[PBEsol] β-Si3N4, +1% biaxial strain in the (0001) plane: calculated E_g^dir = 4.467 eV [lab value: unstrained Si3N4 (Fd-3m): band gap = 5.05 eV]
[QSGW] LiGaSe2 [P-4m2]: calculated E_g^dir = 3.413 eV [lab value: LiGaSe2 (Pna21): band gap = 3.3 eV (powder, diffuse reflectance)]
[PBEsol] wurtzite CdTe, +2% biaxial strain in the (11-20) plane: calculated E_g^dir = 0.493 eV [lab value: CdTe (P63mc): band gap = 1.47 eV (film, UV-Vis absorption)]
[DD-r2SCANH] Cu2CdSiS4 [Pmn2_1], at 5 GPa: calculated E_g^dir = 2.751 eV [lab value: Cu2CdSiS4 (orthorhombic, Pmn21) at ambient pressure: band gap = 2.45 eV]
[r²SCAN] beta-InCl [Cmcm]: calculated E_g^dir = 1.541 eV
[GW (G₀W₀@PBE)] InAu2AsS4 [P1], on the lattice of InAu2AsSe4: calculated E_g^dir = 2.256 eV
[HSE06] ordered Mg0.25Zn0.75O [Cmmm], -2.4% uniaxial strain along [100], other dimensions held: calculated E_g^dir = 3.318 eV [lab value: Mg0.25Zn0.75O (alloy, P63mc): band gap = 3.83 eV (film, optical absorption)]
[rev-vdW-DF2] Zn3ScAlS6 [R3m]: calculated E_g^dir = 1.203 eV
[HSE12] TiMnCoSn [F-43m]: calculated E_g^dir = 1.853 eV
[HSE06] Ag2TeI4 [I4/m], -0.8% biaxial strain in the (100) plane: calculated E_g^dir = 2.454 eV, total energy per atom referenced to zero strain = 0.334 meV atom⁻¹, average of the two in-plane principal stresses (tension taken as positive) = -0.170 GPa
[CAM-B3LYP] B3 BeTe, -2.25% uniaxial strain along [110]: calculated E_g^dir = 7.024 eV, total energy per atom referenced to zero strain = 4.849 meV atom⁻¹, σ (uniaxial, tension positive) = -2.869 GPa [lab value: unstrained BeTe (zinc blende, F-43m): smallest direct gap = 4.1 eV (300 K, optical reflection)]
[PBEsol] Na2HfI6 [R-3]: calculated E_g^dir = 2.123 eV
[HSE06] Zn2HgTe3 [I212121]: calculated E_g^dir = 0.620 eV
[DD-RSH-CAM] BaGa2B2O7 [R32]: calculated E_g^dir = 8.494 eV
[PBEsol] AgTaCl6 [R-3], at 0.5 GPa: calculated E_g^dir = 1.819 eV
[HSE06] cotunnite HfO2 [Pnma], -1.2% biaxial strain in the (001) plane: calculated E_g^dir = 4.981 eV, total energy per atom referenced to zero strain = 4.226 meV atom⁻¹, average of the two in-plane principal stresses (tension taken as positive) = -5.826 GPa [lab value: unstrained HfO2 (monoclinic, P21/c): smallest direct gap = 5.61 eV (powder, 300 K, diffuse reflectance)]